Ca<sub>2</sub>HfZrP<sub>4</sub> (P2/m, #10) was studied in GGA-PBEsol, where its volume equals 20.3 Å³/atom.

Within GGA-PBEsol, Mg2AuGaSe4 (I-42m) is found to have a volume of 25.0 Å³/atom.

cubic BaFeO3 (Pm-3m) (at 6 GPa) was studied in rSCAN, where its volume equals 11.8 Å³/atom. Experimentally, BaFeO3 (R3m) at ambient pressure has a volume of 13.08 Å³/atom (293 K, diffraction).

Within r²SCAN+rVV10+SOC, ScGa4AlN6 (P3m1) is found to have a volume of 11.6 Å³/atom.

A15 Nb<sub>3</sub>Ge (Pm-3n, #223) (+1.5% uniaxial strain along [001]) was studied in GGA-PBEsol, where its volume equals 16.7 Å³/atom. In experiments on unstrained Nb3Ge (Pm-3n), the volume is 17.25 Å³/atom (diffraction).

Pd<sub>3</sub>Sn (R-3m, #166) was studied in r²SCAN, where its volume equals 16.0 Å³/atom. When Pd3Sn (Pm-3m) is measured, the volume is 15.61 Å³/atom (diffraction).

Within EAM (force field), Cu<sub>2</sub>Al<sub>3</sub> (P-3m1, #164) is found to have a volume of 16.0 Å³/atom.

Within GGA-PBEsol, Ca<sub>2</sub>TiPtO<sub>6</sub> (I4/m, #87) is found to have a volume of 11.3 Å³/atom.

Ga<sub>2</sub>Al<sub>3</sub>N<sub>3</sub>P<sub>2</sub> (R3m, #160) was studied in r²SCAN, where its volume equals 14.2 Å³/atom.

Within EAM (force field), Ta<sub>2</sub>W<sub>2</sub>Mo (I4mm, #107) is found to have a volume of 16.6 Å³/atom.

BaCaCuAg (Amm2) was studied in PET-OMAD-S (machine-learned potential), where its volume equals 28.3 Å³/atom.

MgHfCoGa (F-43m, #216) was studied in HSE (remark: doubtful: a missing or small moment may come from starting with too little spin, or none), where its volume equals 15.7 Å³/atom.

WMn<sub>2</sub>Ga (Fm-3m, #225) was studied in MACE-MPA-0 (machine-learned potential), where its volume equals 13.2 Å³/atom.

MgHgZn<sub>2</sub>S<sub>4</sub> (R3m, #160) (+1.2% biaxial strain in the (0001) plane) was studied in HSE, where its volume equals 22.4 Å³/atom.

NbMoNiAl (F-43m, #216) was studied in GGA-PBEsol, where its volume equals 14.4 Å³/atom.

Within HISS, NaAlSe<sub>2</sub> (C2/c, #15) (-1.6% biaxial strain in the (001) plane) is found to have a volume of 24.5 Å³/atom.

Within r²SCAN, MgZnSi<sub>2</sub>Sb<sub>3</sub>P (P1, #1) (-1.6% uniaxial strain along [001]) is found to have a volume of 26.1 Å³/atom.

BaLaSn<sub>2</sub>Ge<sub>2</sub> (P-3m1, #164) was studied in PET-OMat-S (machine-learned potential), where its volume equals 30.4 Å³/atom.

CsTiO<sub>6</sub>Cl (P312, #149) (-2.4% biaxial strain in the (0001) plane) was studied in r²SCAN, where its volume equals 14.9 Å³/atom.

Within HSE, TiRu<sub>5</sub> (Cmmm, #65) is found to have a volume of 13.8 Å³/atom.

Cd<sub>2</sub>Zn<sub>3</sub>Se<sub>5</sub> (R3m, #160) was studied in r²SCAN, where its volume equals 25.1 Å³/atom.

Within r²SCAN, CsAlTe<sub>2</sub> (C2/c, #15) is found to have a volume of 42.1 Å³/atom.

Ti2Si (Immm) was studied in GGA-PBEsol, where its volume equals 15.0 Å³/atom.

TaW<sub>2</sub>Mo (Immm, #71) (at 4 GPa) was studied in HSE, where its volume equals 15.9 Å³/atom.

La<sub>3</sub>Ga<sub>2</sub> (I4/mmm, #139) (-3% biaxial strain in the (001) plane) was studied in r²SCAN, where its volume equals 28.3 Å³/atom.

InAl3AsSb3 (Cm) was studied in GGA-PBEsol, where its volume equals 28.8 Å³/atom.

LaCo<sub>2</sub>GeSi (I4mm, #107) was studied in vdW-DF3-opt2, where its volume equals 16.3 Å³/atom.

Within vdW-DF3-opt2, SnGe<sub>4</sub>O<sub>9</sub> (C2, #5) is found to have a volume of 12.8 Å³/atom.

CaTi<sub>2</sub>O<sub>5</sub> (C2, #5) was studied in r²SCAN+rVV10, where its volume equals 11.8 Å³/atom.

Within PET-OMat-S (machine-learned potential), PdAuIn<sub>2</sub> (P4/mmm, #123) is found to have a volume of 19.5 Å³/atom.

Within rMS-RPBEl, SrAg4Zn (P-6m2) is found to have a volume of 21.3 Å³/atom.

Li<sub>2</sub>PtGa (F-43m, #216) was studied in AM05, where its volume equals 13.4 Å³/atom. In the lab, it shows a volume of 13.97 Å³/atom (diffraction).